DFT results

rock-salt lithium chloride | PBE+D3 | V/N 16.4 Å³ per atom; vs expt.: volume = 17.00 Å³/atom (diffraction)
TlBiCr2O6 (Pmm2), on the lattice of TlBiMo2O6 | DFT-PBEsol | density of states N(E) averaged over approximately EF ± 0.2 eV 0.480 states/eV per atom | spin polarization near EF 99.55 % | maximum atom-resolved spin moment 2.076 μ_B
HgTe (mercuric telluride) (P3221), (0001) plane strained biaxially by +0.5% | DFT-r2SCAN | V/N 33.0 Å³ per atom; vs expt.: unstrained HgTe (F-43m): volume = 33.50 Å³/atom (diffraction)
InAl2N3 (Cc), (010) plane strained biaxially by +1.5% | DFT-PBEsol | longest N–neighbour distance in the first coordination sphere 2.181 Å | strain perpendicular to the (010) plane -1.034 %
Cr3CuZn4 (Im-3m) | DFT-PBE | V/N 14.1 Å³ per atom
CaPbZrTiO6 (Pm) | DFT-PBEsol (remark: doubtful) | me* 0.97 m0
WCo3Si8 (Cmmm) | DFT-PBE | density of states N(E) averaged over approximately EF ± 0.4 eV 0.473 states/eV per atom
CuPt-ordered GaAlAs2 (R3m) | PET-OMat-S+D3(BJ) (machine-learned potential) (remark: without LO-TO splitting) | highest Γ-point phonon frequency 361 cm-1
NbCo6Ge4Si2 (P-6m2) | PET-OMat-S (machine-learned potential) | bulk modulus B0 181 GPa
ScNbC2 (R-3m), (0001) plane strained biaxially by +0.5% | vdW-DF-C09 | theoretical bandgap energy 0.00 eV
ScInN2 (R-3m), at 6 gigapascals | PET-MAD-S 1.6+D3(BJ) (machine-learned potential) | softest optical mode frequency at q = 0 (negative if unstable) 171.9 cm-1
PbSrGe2O6 (P4/mmm) | SevenNet-0 (machine-learned potential) | stiffness matrix element C44 115.5 GPa
B1 sodium fluoride, at 4 gigapascals | GW (G₀W₀@PBE) | theoretical bandgap energy 11.38 eV; vs expt.: NaF (Fm-3m) at ambient pressure: band gap = 11.5 eV
Cu2Si (P63/mmc), at 6 GPa | DFT-PBEsol | density of states N(E) averaged over approximately EF ± 0.2 eV 0.279 states/eV per atom
Ca2AlNbO6 (P4/mmm) | MACE-MPA-0 (machine-learned potential) | stiffness matrix element C44 72.07 GPa
VCr2N3 (R32), on the lattice of VW2N3 | TPSS | magnetic moment 0.29 Bohr magnetons per atom